DFT results

| compound | space group | system | functional | remark | result | measured |
|---|---|---|---|---|---|---|
| Cr2 In1 Lu1 O8 | P-3m1, No. 164 | - | DFT-r2SCAN | - | B_0 28 GPa | - |
| ordered Mg0.5Zn0.5ZrPt2 | R-3m, No. 166 | R-3m-type order, 50% pairs of dissimilar atoms | r2SCAN+SOC | doubtful: it includes the strain energy of another functional's geometry | energy per atom referenced to the R-3m-ordered phase with 100% unlike pairs 40.71 meV per atom | - |
| BaHfN2 | P4/nmm | - | DFT-r2SCAN | - | cell volume per atom 17.8 Å3/atom | - |
| Ag2 Au1 Pd4 | Immm, No. 71 | - | r2SCAN-L | - | N(E) within ~0.2 eV of E_F 0.825 states/eV per atom | - |
| Al1 Cu5 | P2/m, No. 10 | - | DFT-r2SCAN | - | B_0 152 GPa | - |
| Ag2Se (silver selenide) | Cmcm, No. 63 | - | DFT-HSE06 | - | computed bandgap energy 1.35 eV | Ag2Se (P212121): band gap 0.2 eV (polycrystal) |
| Nb8Pd | Fmmm | - | DFT-r2SCAN | - | cell volume per atom 17.6 Å3/atom | - |
| La2Pd3CuGa4 | P-4m2 | - | vdW-DF-cx | doubtful | N(E) within ~0.2 eV of E_F 0.633 states/eV per atom | - |
| As2 Ba1 Sb1 | C2/m, No. 12 | +4.5% [010]/[100] shear strain | DFT (LDA) | - | computed bandgap energy 0.00 eV | - |
| Mo5 N3 W1 | P3m1, No. 156 | (0001) biaxial strain, ε = +3% | DFT-r2SCAN | - | unit-cell edge length a 2.966 Å; unit cell dimension c 14.60 Å; crystallographic density D_x 10.54 g/cm^3; average nearest-neighbor distance 2.162 Å; minimum distance from N to its nearest neighbors 2.157 Å; maximum first-shell bond length around nitrogen 2.180 Å | - |
| MoP2 (molybdenum diphosphide) | Pa-3, No. 205 | - | DFT-r2SCAN | - | N(E) within ~0.4 eV of E_F 0.667 states/eV per atom; spin polarisation near the Fermi level 49.76 %; largest local magnetic moment (spin contribution) 1.980 μ_B; energy difference ΔE with respect to the Cmc21 phase 653.1 meV per atom | - |
| 1T-palladium diselenide | - | +2% axial strain in the [1-100] direction | LAK | doubtful: it relaxed to a cell whose proportions differ from the given one's by over 8% | cell volume per atom 23.2 Å3/atom | unstrained PdSe2 (Pbca): volume 21.20 Å³/atom (diffraction) |
| CuZrF6 (copper(II) hexafluorozirconate) | P2/c, No. 13 | - | DFT-HSE06 | - | largest local magnetic moment (spin contribution) 0.875 μ_B | - |
| Pd3NiCu2 | P4/mmm | - | DFT-PBEsol | without LO-TO splitting | maximum zone-center phonon frequency (no LO-TO splitting) 229 cm-1 | - |
| TaB | Cmcm | - | TM | - | computed bandgap energy 0.00 eV | band gap 0 eV (a metal, no gap) |
| Ti2Pt3S3Se7 | P3m1 | at 3 GPa | r2SCAN+D3(BJ) | - | volumetric change -6.850 % | - |
| Co2 Ni1 Ru1 | Cm, No. 8 | - | DFT-PBEsol | - | unit-cell edge length a 8.286 Å; unit-cell parameter b 2.509 Å; unit cell dimension c 4.344 Å; crystallographic density D_x 10.37 g/cm^3; average nearest-neighbor distance 2.469 Å; cell angle beta (conventional cell) 100.1 ° | - |
| HfCo4Ge6 | I-42m | - | DFT-r2SCAN | - | cell volume per atom 14.6 Å3/atom | - |
| CoGe2 (cobalt digermanide) | Cmce, No. 64 | +1% axial strain in the [100] direction | DFT-PBEsol | - | N(E) within ~0.4 eV of E_F 0.445 states/eV per atom; E(ε) − E(0) 0.820 meV per atom; uniaxial stress (tension positive) 1.970 GPa | - |
| wurtzstannite CZTS | - | under 4 GPa pressure | DFT-r2SCAN | - | cell volume per atom 18.9 Å3/atom | Cu2ZnSnS4 (I-4) at ambient pressure: volume 20.02 Å³/atom (293 K, diffraction) |
| Lu4AuCu2Ga | R-3m | - | DFT-r2SCAN | - | ΔH_f -0.54 eV/atom | - |
| Ca1 La2 Se3 | P-3m1, No. 164 | - | DFT-r2SCAN | - | N(E) within ~0.2 eV of E_F 0.407 states/eV per atom | - |
| S1 Te1 Ti1 | I212121, No. 24 | - | MACE-MPA-0 (machine-learned potential) | - | lowest zone-center optical phonon frequency (negative if imaginary) 31.33 cm-1 | - |
| Cu2 O4 Zn1 | Fd-3m, No. 227 | - | DFT-r2SCAN | - | cell volume per atom 10.1 Å3/atom | - |